{"compound": "Sc2TiNbGe2", "space_group": "P-4m2", "method": "PET-OMat-S (machine-learned potential)", "polycrystalline shear modulus in the Voigt-Reuss-Hill approximation [GPa]": 46.26, "VRH-averaged elastic modulus E [GPa]": 120.2, "C11 [GPa]": 129.4, "C12 [GPa]": 100.1, "C13 [GPa]": 58.59, "C33 [GPa]": 205.0}
{"compound": "VRu2Zn", "space_group": "No. 123", "method": "HSE06", "wavenumber of the lowest-lying optical phonon at the Brillouin zone centre (negative if imaginary) [cm^-1]": 98.12}
{"compound": "NbTi4Mo", "space_group": "No. 156", "method": "PET-OMat-S (machine-learned potential)", "V/N [A^3/atom]": 16.8}
{"compound": "Ag5PdSn2", "space_group": "I4/mmm", "method": "LDA", "calculated VBM–CBM gap [eV]": 0.00}
{"compound": "ZrNb3C4", "space_group": "Pmmm", "method": "HSEsol", "calculated VBM–CBM gap [eV]": 0.00}
{"compound": "ordered BaGa0.5Al3.5", "space_group": "No. 115", "method": "r2SCAN", "ρ_calc [g/cm³]": 3.771, "mean NN distance [Å]": 2.865, "lattice constant a [Å]": 4.568, "c lattice constant [Å]": 11.25, "average Ga-site bond length (4 nearest neighbors) [Å]": 2.698}
{"compound": "SnZnSeTe", "space_group": "No. 6", "method": "optB88-vdW", "V/N [A^3/atom]": 31.4}
{"compound": "Sc2HfSnC", "space_group": "P4/mmm", "method": "PBEsol", "product of resistivity and electron mean free path in the ab plane [10⁻¹⁶ Ω m²]": 15.90, "ρλ figure of merit for c-axis transport [10⁻¹⁶ Ω m²]": 15.59, "ν (Hill average)": 0.213, "longitudinal sound speed in the polycrystalline material [km/s]": 5.710, "transverse wave speed c_T in a polycrystalline solid [km/s]": 3.448, "Debye temperature from elastic constants [K]": 434.4}
{"compound": "Ti2Al", "space_group": "No. 139", "method": "PBEsol", "product of resistivity and electron mean free path in the ab plane [10⁻¹⁶ Ω m²]": 10.78, "ρλ figure of merit for c-axis transport [10⁻¹⁶ Ω m²]": 81.35}
{"compound": "YVN2", "space_group": "No. 166", "method": "BLYP", "average DOS within approximately ±0.2 eV of the Fermi level [states/eV per atom]": 0.584, "mean magnitude of the group velocity on the Fermi surface [10⁵ m/s]": 2.518}
{"compound": "BaAg5", "space_group": "No. 216", "method": "PET-OMat-S (machine-learned potential)", "incompressibility [GPa]": 53}
{"compound": "TiCl4", "space_group": "I-42m", "method": "r²SCAN+D3(BJ)", "wavenumber of the lowest-lying optical phonon at the Brillouin zone centre (negative if imaginary) [cm^-1]": 62.21}
{"compound": "MgZn2Cd4O7", "space_group": "No. 44", "method": "PBEsol", "incompressibility [GPa]": 116}
{"compound": "GaB4P4Sb", "space_group": "Imm2", "method": "PET-MAD-S 1.6 (machine-learned potential)", "formation energy [eV/atom]": -0.18}
{"compound": "CuGaSiO4", "space_group": "Imma", "method": "MACE-MPA-0 (machine-learned potential)", "polycrystalline shear modulus in the Voigt-Reuss-Hill approximation [GPa]": 36.86, "VRH-averaged elastic modulus E [GPa]": 101.6, "ν (Hill average)": 0.379, "longitudinal sound speed in the polycrystalline material [km/s]": 6.037, "transverse wave speed c_T in a polycrystalline solid [km/s]": 2.667, "Debye temperature from elastic constants [K]": 411.7}
{"compound": "BaAg3Si", "space_group": "No. 160", "method": "PBEsol", "V/N [A^3/atom]": 23.0}
{"compound": "Sc3AlO", "space_group": "No. 47", "method": "r2SCAN", "average DOS within approximately ±0.2 eV of the Fermi level [states/eV per atom]": 0.533, "ħω_p (directional average) [eV]": 3.435, "mean ρ_0 × λ over crystal directions [10⁻¹⁶ Ω m²]": 16.48}
{"compound": "NbIrGa", "space_group": "No. 189", "method": "r2SCAN", "electrical resistivity at 300 K [μΩ·cm]": 55.4}
{"compound": "Lu3ScS8", "space_group": "No. 1", "method": "MACE-MPA-0 (machine-learned potential)", "V/N [A^3/atom]": 21.4}
{"compound": "YScGeO5", "space_group": "No. 15", "method": "PBEsol", "V/N [A^3/atom]": 12.5}
{"compound": "LiNbO3-type zinc metagermanate", "system": "[1-100]–[11-20] shear strain: +5.4%", "method": "r2SCAN", "static dielectric constant κ": 18.4}
{"compound": "SrCdO2", "space_group": "No. 62", "method": "DD-RSH-CAM", "calculated minimum direct energy gap [eV]": 3.126}
{"compound": "magnesium molybdate (MgMoO4)", "space_group": "No. 14", "method": "r2SCAN", "V/N [A^3/atom]": 26.7, "lab value": "MgMoO4 (C2/m): volume = 13.23 Å³/atom (293 K, diffraction)"}
{"compound": "Sc3GaN", "space_group": "No. 221", "method": "vdW-DF2", "remark": "without LO-TO splitting", "ω_max(Γ) [cm^-1]": 486}